Simulation summary

[r2SCAN meta-GGA] AgSn [P3m1]: atomic volume = 22.2 Å^3/atom
[PET-MAD-S 1.6 (machine-learned potential)] trigonal GaAlB₂N₄ [P3m1], biaxially strained by -1.5% in the (0001) plane: atomic volume = 8.2 Å^3/atom
[r2SCAN meta-GGA] tetragonal FeCo₂Ni [P4/mmm]: atomic volume = 10.9 Å^3/atom
[PET-OMat-S (machine-learned potential)] rutile-type CoF₂: atomic volume = 12.1 Å^3/atom [expt.: volume = 11.68 Å³/atom (diffraction)]
[r²SCAN+D3(BJ)] paraelectric SbSI, uniaxial [010] strain of +2.4%: atomic volume = 30.4 Å^3/atom [expt.: unstrained SbSI (Pnma): volume = 29.73 Å³/atom (diffraction)]
[MACE-MPA-0 (machine-learned potential)] trigonal Pb₂CGe [P3m1]: atomic volume = 25.0 Å^3/atom
[vdW-DF] LaAgNi [P-6m2]: atomic volume = 23.6 Å^3/atom
[DFT (PBEsol)] tetragonal BaSrHfPbO₆ [P4₂/mmc]: atomic volume = 14.7 Å^3/atom
[SevenNet-0 (machine-learned potential)] monoclinic CdSnW₂O₈ [P2]: atomic volume = 14.0 Å^3/atom
[DFT (PBE)] SrCr2Ga3 [Cmcm]: atomic volume = 19.1 Å^3/atom
[MACE-MPA-0 (machine-learned potential)] AlBP2 [P3m1]: atomic volume = 15.9 Å^3/atom
[MACE-MPA-0 (machine-learned potential)] Li2CrO4 [Cmcm]: atomic volume = 11.5 Å^3/atom [expt.: Li2CrO4 (R-3): volume = 12.68 Å³/atom (diffraction)]
[DFT (PBEsol)] monoclinic Rb₃CuO₂ [P2₁/c]: atomic volume = 23.2 Å^3/atom [expt.: volume = 23.79 Å³/atom (diffraction)]
[DFT-LDA] monoclinic PtReS₄ [P2/m]: atomic volume = 16.7 Å^3/atom
[optB88-vdW] tetragonal ZrO₂ [P4₂/nmc]: atomic volume = 11.5 Å^3/atom [expt.: volume = 11.16 Å³/atom (diffraction)]
[rev-vdW-DF2] PtSeS [P3m1], -1.5% biaxial strain in the (0001) plane: atomic volume = 19.5 Å^3/atom
[DFT-LDA] tetragonal AlTaO₄ [P4̄m2]: atomic volume = 9.5 Å^3/atom [expt.: AlTaO4 (C2/m): volume = 11.73 Å³/atom (diffraction)]
[MACE-MPA-0 (machine-learned potential)] orthorhombic FePtPdNi [Pmmm], biaxially strained by +1% in the (001) plane: atomic volume = 13.8 Å^3/atom
[DFT-LDA] rhombohedral TaVC₂ [R3̄m]: atomic volume = 9.7 Å^3/atom
[DFT (PBEsol)] orthorhombic Ag₂NiSn [Pmmn]: atomic volume = 16.1 Å^3/atom
[DFT (PBEsol)] cubic CaTaVO₆ [F4̄3m]: atomic volume = 12.2 Å^3/atom
[DFT (PBE)] tetragonal KYSn₂O₆ [P4/mmm]: atomic volume = 13.8 Å^3/atom
[MACE-MPA-0 (machine-learned potential)] α-GeTe [R3m], biaxially strained by -1.5% in the (0001) plane: atomic volume = 28.3 Å^3/atom [expt.: unstrained GeTe (Fm-3m): volume = 27.16 Å³/atom (diffraction)]
[DFT (PBEsol)] PtCo3Ge2Si2 [Pm], -2% uniaxial strain along [001]: atomic volume = 12.8 Å^3/atom
[DFT (PBEsol)] orthorhombic Ru₄Rh₂CoCuAl₈ [Cmmm]: atomic volume = 12.9 Å^3/atom
[DFT (PBEsol)] rocksalt YP [Fm3̄m]: atomic volume = 22.0 Å^3/atom [expt.: volume = 22.57 Å³/atom (diffraction)]
[DFT (PBEsol)] Ta2O5 [Pmmn], -0.75% uniaxial strain along [001]: atomic volume = 13.7 Å^3/atom [expt.: unstrained Ta2O5 (Pmmm): volume = 12.73 Å³/atom (diffraction)]
[r2SCAN meta-GGA] orthorhombic Sn₂GeSiO₈ [Pmmm], biaxially strained by +2% in the (100) plane: atomic volume = 10.7 Å^3/atom
[DFT (PBE)] orthorhombic Nb₃W₃Al₂ [Pmm2]: atomic volume = 16.5 Å^3/atom
[GFN1-xTB (tight binding)] trigonal Nb₂WMoS₈ [P3m1], biaxially strained by +3% in the (0001) plane (remark: doubtful: it relaxed to a cell whose proportions differ from the given one's by over 8%): atomic volume = 17.7 Å^3/atom
[DFT (PBEsol)] orthorhombic Mg₂Hg₃Te₅ [Imm2]: atomic volume = 34.1 Å^3/atom
[PET-OMat-S (machine-learned potential)] trigonal Mg₃Se₂Te [P3m1], biaxially strained by +0.75% in the (0001) plane: atomic volume = 29.6 Å^3/atom